At the PBEsol+DMFT level, GaNi$_{2}$Zr$_{3}$ (P4/mmm) shows a largest lasting moment of a d shell in the paramagnet of 0.092 μB, a largest instantaneous moment of a d shell of 1.039 μB and a mass enhancement of the quasiparticles of 1.125. According to LAK, Al$_{3}$HfInV$_{2}$ (Fmm2) has a density of states within about 0.4 eV of the Fermi level of 0.514 states/eV per atom. According to MACE-MPA-0 (machine-learned potential), P$_{3}$Sb (R3) has a volume of 22.7 Å³ per atom. According to HSE06 hybrid DFT, In$_{2}$LiSbTe$_{2}$ (I$\bar{4}$m2) (remark: without LO-TO splitting) has a highest zone-center phonon frequency of 312 cm⁻¹. According to DFT (PBEsol), Ag2GaAl2 (P2/m) (remark: without LO-TO splitting) has a highest zone-center phonon frequency of 328 cm⁻¹. At the r2SCAN meta-GGA level, NbPd2Al (P4/mmm) (at 6 GPa) shows a lowest optical phonon at the zone centre (negative if imaginary) of 122.1 cm⁻¹. At the HISS level, C$_{4}$HfNb$_{2}$V (P4/mmm) shows a calculated band gap of 0.00 eV. At the DFT-LDA level, Al$_{2}$Ca$_{2}$Se$_{5}$ (Ima2) shows a mean electron effective mass of 0.44 electron masses. According to BEEF-vdW, CdSnTe$_{2}$ (R$\bar{3}$m) has a volume of 31.7 Å³ per atom. According to DFT (PBEsol), diyttrium carbide electride (+1.6% (0001) biaxial strain) (remark: without LO-TO splitting) has a highest zone-center phonon frequency of 376 cm⁻¹. At the HSE06 hybrid DFT level, AlCd$_{2}$LiSe$_{4}$ (I$\bar{4}$) shows a calculated band gap of 2.65 eV. At the DFT (PBEsol) level, ordered PbS$_{0.25}$Se$_{0.75}$ (P4/mmm) shows a volume of 27.8 Å³ per atom. According to PET-OMat-S (machine-learned potential), AgTeTl (P$\bar{6}$m2) has a volume of 31.5 Å³ per atom. Measurements on AgTeTl (Pnma) find a volume of 27.63 Å³/atom (diffraction). According to r²SCAN+D3(BJ)-ATM, O$_{6}$Sr$_{2}$TiZr (C2/m) (+1.6% (001) biaxial strain) has an energy relative to the unstrained cell of 6.367 meV/atom and a mean in-plane stress, positive in tension of 4.900 GPa. At the rev-vdW-DF2 level, niobium (Cccm) shows a density of states within about 0.2 eV of the Fermi level of 1.103 states/eV per atom. At the r2SCAN meta-GGA level, Br$_{4}$Cl$_{2}$InSr$_{2}$Tl (Pm) shows a mean electron effective mass of 0.86 electron masses. According to DFT (PBEsol), Al$_{5}$As$_{4}$In$_{2}$P$_{3}$ (R3m) has a formation energy of -0.38 eV per atom. At the DFT (PBEsol) level, BaBeO$_{4}$Sn (Cm) shows a volume of 15.7 Å³ per atom. According to r2SCAN meta-GGA, Co$_{3}$IrNb$_{4}$ (I4/mmm) (ε = -4.5% along [110], all other strain components zero) has a mean distance to the nearest neighbour of 2.643 Å, a shortest distance from Co to its first shell of neighbours of 2.643 Å and a longest distance from Co to its first shell of neighbours of 2.732 Å. According to DFT (PBEsol), Al$_{3}$As$_{2}$N (I$\bar{4}$m2) (uniaxial strain ε = +1.5% along [110]) has an energy relative to the unstrained cell of 1.439 meV/atom and a uniaxial stress, positive in tension of 1.778 GPa. At the DFT (PBEsol) level, In$_{2}$O$_{5}$Zn$_{2}$ (R3m) shows a formation energy of -1.48 eV per atom. At the DFT (PBEsol) level, Al$_{5}$N$_{2}$P$_{2}$Sb (R3m) (uniaxial strain ε = +2.25% along [11$\bar{2}$0]) (remark: doubtful) shows an energy relative to the unstrained cell of 3.163 meV/atom. At the r2SCAN meta-GGA level, CdMg$_{2}$O$_{6}$Zn$_{3}$ (P3m1) shows a formation energy of -1.94 eV per atom. At the r2SCAN meta-GGA level, RaS$_{2}$ (C2/c) ((001) in-plane biaxial strain of +1.6%, no out-of-plane cell relaxation) shows a lowest optical phonon at the zone centre (negative if imaginary) of 49.06 cm⁻¹.